First-principles data

At the r²SCAN level, In3Al2P2As3 in R3m shows an electron effective mass of 0.09 m0.

According to GGA-PBEsol, CdZnS2 in R3m (-0.5% biaxial strain in the (10-10) plane) has a calculated lowest direct band-gap energy E_dir of 1.270 eV.

At the SevenNet-l3i5 (machine-learned potential) level, a two-dimensional structure of niobium(IV) selenide shows an average in-plane Young's modulus of the sheet of 52.50 N/m.

As measured, unstrained TiO2 (anatase, I41/amd) has a smallest direct gap of 3.5 eV. According to GGA-PBEsol, titanium(IV) oxide-II (+2.4% biaxial strain in the (010) plane, other dimensions held) has a calculated lowest direct band-gap energy E_dir of 2.377 eV.

In the lab, unstrained Si3N4 (P31c) shows a volume of 10.49 Å³/atom (diffraction). According to GGA-PBEsol, alpha-trisilicon tetranitride (+1.5% biaxial strain in the (0001) plane) has an average volume per atom of 10.8 Å³ per atom.

At the GGA-PBEsol level, Cu3Au-type Ag3Au (on the lattice of Ag3In) (remark: without LO-TO splitting) shows a highest-frequency Γ mode without LO–TO splitting of 144 1/cm.

According to MACE-MPA-0+D3(BJ) (machine-learned potential), trigonal LaBiIn2O6 in P-3m1 has an average volume per atom of 15.6 Å³ per atom.

At the GGA-PBEsol level, K2MnCoF6 in P4/mmm (+2.4% uniaxial strain along [100]) (remark: not the ground state) shows a net magnetic moment μ of 0.77 μ_B/atom.

According to PBE+D3(BJ), trigonal ordered SnS1.5Se0.5 in P3m1 (+1% biaxial strain in the (0001) plane) has an electron effective mass of 0.35 m0.

According to GGA-PBE, hexagonal ordered FeSn0.5Si0.5 in P-6m2 (at 3 GPa) has an average volume per atom of 14.8 Å³ per atom.

According to GGA-PBEsol, ZrVN2 in R-3m (at 8 GPa) has an electronic DOS in a window of about ±0.2 eV centered on the Fermi energy of 0.464 states/eV per atom and a Fermi velocity averaged over the Fermi surface of 4.698 10⁵ m/s.

At the GGA-PBEsol level, tetragonal CoNiZnSn in P4mm (+2.4% biaxial strain in the (001) plane, other dimensions held) shows an electronic DOS in a window of about ±0.2 eV centered on the Fermi energy of 0.612 states/eV per atom, a DOS spin polarization near EF of 7.01 % and a largest local spin magnetic moment μ_spin of 0.731 μ_B.

According to GGA-PBE, Fe6Co5Ni in Cmmm has a longest Ni bond length in the first coordination shell of 2.474 Å.

According to GGA-PBE, hexagonal Ta6AsP5 in P-62m (+3% uniaxial strain along [0001]) has an electronic DOS in a window of about ±0.4 eV centered on the Fermi energy of 0.303 states/eV per atom.

At the DFT-LDA level, cubic Li2AuBi in Fm-3m shows an E_f of -0.47 eV/atom.

At the PBE+U level, MnAs2F12 in I-42d shows a largest local spin magnetic moment μ_spin of 4.700 μ_B.